Co₂Ni₂Ga in R3̄m | r²SCAN | cell volume per atom 11.3 Å³/atom
Hf₂Rh₅Pt in Pbam | r²SCAN | cell volume per atom 15.2 Å³/atom
Cu5Si in P4/mmm | r²SCAN | cell volume per atom 11.7 Å³/atom
CuGe2Te4 in P-42m | r2SCAN+rVV10 | cell volume per atom 29.4 Å³/atom
MgAu₂Al in P4/mmm | r²SCAN | cell volume per atom 16.8 Å³/atom
Li₆AuCd₅ in Immm | r²SCAN | cell volume per atom 17.2 Å³/atom
Au7ZnIn2Sb2 in I4/mmm | r²SCAN | cell volume per atom 22.1 Å³/atom
MnRhPd6 in C2/m | r²SCAN | cell volume per atom 14.8 Å³/atom
lanthanum oxysulfate (La₂O₂(SO₄)) in I4̄2m | r²SCAN | cell volume per atom 14.9 Å³/atom
CsLiReBr₆ in P3̄1c | r2SCAN+rVV10 | cell volume per atom 35.3 Å³/atom
Rb2LiUS4 in P2/m | r2SCAN+rVV10 | cell volume per atom 25.9 Å³/atom
C₆H₈N₂O in P2₁/c | r2SCAN+rVV10 | cell volume per atom 8.8 Å³/atom; vs experiment: volume = 9.36 Å³/atom (297 K, diffraction)